First-principles data

Formula; Symmetry; System; Functional; Result; experimental value
orthorhombic AlRuO₄; Pnc2; -; r2SCAN meta-GGA; "maximum local magnetic moment 1.36 μ_B; spontaneous magnetization 0.00 T; energetic preference for ferromagnetism over the lowest-lying alternative ordering -153 meV per magnetic atom"; -
hexagonal GdZnGa; P6₃/mmc; -; r2SCAN meta-GGA; V/N 20.5 Å³ per atom; -
rhombohedral BaHfSb₂; R3̄m; -; HSE06 hybrid DFT; V/N 32.1 Å³ per atom; -
tetragonal NiSb₂O₄; P4₂/mbc; -; r²SCAN+U; bulk modulus B 65 GPa; -
LiMnAs; Fddd; double counting: following, kelvin: 600; PBEsol+DMFT at 600 K; magnetic-ion PDOS normalized to the total DOS at the poorer DMFT gap edge (0 when the gap is absent or determined by a wide band) 22 %; -
NiZr2S4; R-3m; -; r²SCAN+rVV10; magnetic moment 0.00 μ_B/atom; -
tetragonal CeRh₂B₂C; I4/mmm; -; DFT (PBE); V/N 12.6 Å³ per atom; volume 12.52 Å³/atom (diffraction)
monoclinic MnInO₃; Cc; -; r²SCAN+U; "maximum local magnetic moment 3.40 μ_B; spontaneous magnetization 0.82 T; energetic preference for ferromagnetism over the lowest-lying alternative ordering 19 meV per magnetic atom"; MnInO3 (P63cm): ordered moment 3.25 μB (for Mn, at 1.5 K, by neutron diffraction, on a powder)